hybrid DFT (HSE06) gives monoclinic KSnPS4 in P21, no. 4 a calculated energy band gap of 2.74 eV.

In the lab, Zr2Ga (I4/mcm) shows a formation enthalpy of -160 kJ/mol (give or take 0.022, by direct synthesis calorimetry). DFT (r2SCAN) gives hexagonal Zr2Ga in P63/mmc, no. 194 a formation energy per atom of -0.49 eV per atom.

r²SCAN+rVV10 predicts that triclinic NaLiAl3SbTe4 in P1, no. 1 has a bulk modulus of 35 GPa.

DFT (r2SCAN) gives Ni6Cu3Ga2Si in Immm a formation energy per atom of -0.30 eV per atom.

Experiment gives Ba3NiTa2O9 (P-3m1) a density of 8.017 g/cm³ (1:2 ordered hexagonal perovskite, theoretical density from lattice parameters). r²SCAN+U predicts that trigonal Ba3NiTa2O9 in P-3m1, no. 164 has a ρ_calc of 7.95 g/cc and an E_hull (compound itself excluded from the hull) of -55 meV per atom.

DFT (r2SCAN) predicts that tetragonal Na4Mg2SiAs4 in I-42m, no. 121 has a ρ_calc of 3.03 g/cc, an E_hull (compound itself excluded from the hull) of 46 meV per atom and an atomization energy per atom of 2.77 eV per atom.

DFT (r2SCAN) gives fergusonite TmNbO4 an average volume per atom of 11.9 Å^3/atom.

r²SCAN+U predicts that triclinic Ca7BeMn8Te8O48 in P1, no. 1 has a ρ_calc of 4.74 g/cc and an E_hull (compound itself excluded from the hull) of 27 meV per atom.

DFT (r2SCAN) gives triclinic NbMo6S8 in P1, no. 1 a largest site-resolved magnetic moment of 0.51 μ_B, a saturation magnetization of 0.00 T and an energy by which FM order is favored over the best competing order of -5 meV per magnetic atom.

hybrid DFT (HSE06) predicts that cubic Rb3NbTeS3 in F-43m, no. 216 has a calculated energy band gap of 2.43 eV.

DFT (r2SCAN) predicts that tetragonal Ta2Ge3 in I4/mmm, no. 139 has a bulk modulus of 159 GPa.

DFT (r2SCAN) predicts that monoclinic Sr7BeTa32O88 in C2, no. 5 (spin polarization neglected) has a ρ_calc of 7.76 g/cc and an atomization energy per atom of 7.26 eV per atom.

DFT (r2SCAN) gives tetragonal ScAu2 in I4/mmm, no. 139 a ρ_ph(300 K) along the best-conducting direction (r2SCAN) of 9.53 μΩ cm, a resistivity anisotropy ρ_max/ρ_min (r2SCAN) of 1.18, a phonon-limited resistivity at 77 K from the Ziman formula (r2SCAN) of 1.88 μΩ cm, a r2SCAN phonon-limited TCR at 300 K of 0.354 % per K, a Drude mean free time of electrons at 300 K from the r2SCAN functional of 22.8 fs and a Drude plasma frequency calculated with r2SCAN of 4.62 eV.

hybrid DFT (HSE06) gives orthorhombic Mg2ZnO3 in Cmcm, no. 63 a calculated energy band gap of 4.18 eV.

DFT (r2SCAN) gives tetragonal Li2MgSiC2 in I-42d, no. 122 a formation energy per atom of -0.01 eV per atom.

DFT (r2SCAN) predicts that the (0001) surface plane of hexagonal RaSiC3 in P6/mmm, no. 191 has an E_surf of 0.36 J/m².